Simulation summary

formula; space group; case; method; remark; result; measured
ZrVS4; No. 164; -; DFT-LDA; doubtful; "density of states within about 0.2 eV of the Fermi energy 0.353 states/eV per atom; spin polarization near the Fermi level 55.87 %"; -
fluorite-type SnO2; Fm-3m; -; DFT (PBEsol); -; bulk modulus B0 196 GPa; SnO2 (rutile, P42/mnm): bulk modulus = 218 GPa (K' assumed 7)
SiC3; No. 25; at a pressure of 4 GPa; PBE+D3(BJ); -; density of states within about 0.2 eV of the Fermi energy 0.054 states/eV per atom; -
ordered AlAs0.5Sb0.5; No. 123; -; DFT (PBEsol); -; "density of states within about 0.2 eV of the Fermi energy 0.513 states/eV per atom; average vF 6.465 10⁵ m/s"; -
gallium antimonide; No. 123; -; DFT (PBEsol); -; density of states within about 0.2 eV of the Fermi energy 0.415 states/eV per atom; -
Cd4SiS6; No. 9; -; DFT (PBEsol); -; ΔHf -0.7 eV/atom; -
Pb2CdSn2Te5; P4mm; -; DFT (PBEsol); -; V/N 30 Å3/atom; -
GaAl2; No. 164; -; r2SCAN meta-GGA; -; "density of states within about 0.2 eV of the Fermi energy 0.358 states/eV per atom; average vF 14.84 10⁵ m/s"; -
Ti2Se2STe; P3m1; at 8 GPa; PBE+D3(BJ); -; V/N 19 Å3/atom; -
ordered Hf0.4Zr0.6O2; No. 12; -; DFT (PBEsol); -; "unit cell dimension a 11.29 Å; unit-cell parameter b 5.048 Å; c-axis lattice parameter 7.982 Å; density 8.164 g/cm³; mean nearest-neighbour (NN) spacing 2.178 Å; angle between the a and c axes of the conventional cell 135.0 deg"; -
MnSe; P63/mmc; -; revPBE; not the ground state; "spin polarization near the Fermi level -2.87 %; highest spin magnetic moment among all atomic sites 3.674 μB"; -
ordered Ba0.5Sr0.5ZrO3; No. 123; at a pressure of 3 GPa; r2SCAN meta-GGA; -; "unit cell dimension a 5.876 Å; c-axis lattice parameter 4.153 Å; density 5.830 g/cm³; mean nearest-neighbour (NN) spacing 2.247 Å; shortest Ba–neighbor distance in the first coordination shell 2.938 Å; longest center-to-vertex distance in the Ba coordination polyhedron 2.955 Å"; -
AlB2-type magnesium diboride; No. 191; -; DFT (PBE); -; "elastic constant C13 39.38 GPa; elastic constant C33 257.2 GPa; elastic constant C44 71.50 GPa; VRH Poisson's ratio 0.182; aggregate compressional wave velocity VP 10.78 km/s; isotropic aggregate VS 6.720 km/s"; Poisson's ratio = 0.183 (ceramic, resonant ultrasound spectroscopy)
HfSnSe4; -; atomically thin sheet, constrained to the HfSnS4 lattice; DFT (PBEsol); -; work function φ 5.6 eV; -
GdPt3; No. 221; -; DFT-LDA; -; total magnetic moment per atom 1.8 Bohr magnetons per atom; -
hexagonal germanium oxide; -; +1.5% [1-100] uniaxial strain; DFT (PBEsol); without LO-TO splitting; highest Γ-point phonon frequency 904 1/cm; unstrained GeO2 (P3121): highest zone-centre phonon = 960 cm⁻¹ (Raman)